Computed values

[HSE12+SOC] sodium thallium bromide (Na2Tl3Br5), (100)-oriented film, about 13 Å thick (on the ordered crystal's own axes): calculated energy band gap = 3.37 eV
[HSE03] intermetallic CoAl(11-20) surface (space group P3m1), 4.0 Å film: calculated energy band gap = 0.00 eV; vs experiment: bulk CoAl (Pm-3m): band gap = 0 eV (metallic, no gap)
[r2SCAN] tantalum titanium carbide (Ta3TiC4) (space group I4/mmm), (100) surface, 8.8 Å film: calculated energy band gap = 0.00 eV
[r2SCAN] thallium palladium selenide (Tl2Pd3Se4) (space group Fmmm): calculated energy band gap = 0.30 eV
[HISS] lanthanum germanide (LaGe) (space group Cmcm), (100) surface, 9.1 Å film: calculated energy band gap = 0.00 eV; vs experiment: bulk LaGe (Pnma): band gap = 0 eV (metallic, no gap)
[LDA] GaAl3As3Sb(11-20) surface (space group P3m1), 6.1 Å film: calculated energy band gap = 0.70 eV
[r2SCAN] intermetallic AuLi4 (space group I4/m): calculated energy band gap = 0.00 eV
[r2SCAN+D3(BJ)-ATM] indium gallium arsenide (InGa2As3) (space group C2): calculated energy band gap = 0.65 eV
[LDA] intermetallic Ca4Ag2InGa(11-20) surface (space group R-3m), 5.2 Å film: calculated energy band gap = 0.00 eV
[r2SCAN] ZrVAg (space group P4/nmm), (110) surface, 8.6 Å film: calculated energy band gap = 0.00 eV
[HSE06] PdPt3Te3Se5 (space group R3): calculated energy band gap = 0.00 eV
[HSE06] BeGeN2(100) surface (space group Pna2_1), 7.7 Å film: calculated energy band gap = 2.63 eV; vs experiment: bulk BeGeN2 (Pmc21): band gap = 4.9 eV (powder, diffuse reflectance)
[PBEsol] imiterite (Ag2HgS2), (100) surface, 11.6 Å film: calculated energy band gap = 0.66 eV
[r2SCAN] CdHg6SeTe2S4 (space group Cm): calculated energy band gap = 0.00 eV
[HSE06] intermetallic TiNi6Al (space group P4/mmm): calculated energy band gap = 0.00 eV
[vdW-DF] indium gallium aluminum nitride (In3GaAl3N7) (space group Cm): calculated energy band gap = 1.27 eV